## ZnS (P3m1), -3% biaxial strain in the (0001) plane
PET-OMAD-S+D3(BJ) (machine-learned potential) results
V/N: 17.9 Å3/atom
measured: unstrained ZnS (16-layer polytype, P63mc): volume = 19.78 Å³/atom (diffraction)

## Ge9Si (R3m, rhombohedral), ε_biax = -1.5% in the (0001) plane
GFN1-xTB (tight binding) results
V/N: 23.7 Å3/atom

## La2FeNiO6 (P2_1/c, monoclinic)
PBE+U results
V/N: 12.2 Å3/atom

## tetragonal WO3 (P4/nmm, tetragonal)
PBEsol results
V/N: 13.7 Å3/atom
measured: volume = 13.83 Å³/atom (diffraction)

## LiFe2CuO6 (R32, rhombohedral)
PBE results
remark: not the ground state
V/N: 9.2 Å3/atom

## HfW2MoN4 (P-3m1, trigonal), ε_biax = +1.5% in the (10-10) plane
PBE results
V/N: 10.8 Å3/atom

## Hf3Ti4N7 (R-3m), +0.8% biaxial strain in the (0001) plane
PET-MAD-S 1.6 (machine-learned potential) results
V/N: 10.5 Å3/atom

## zinc-blende InP (F-43m, cubic)
PBE results
V/N: 26.5 Å3/atom
measured: volume = 25.27 Å³/atom (diffraction)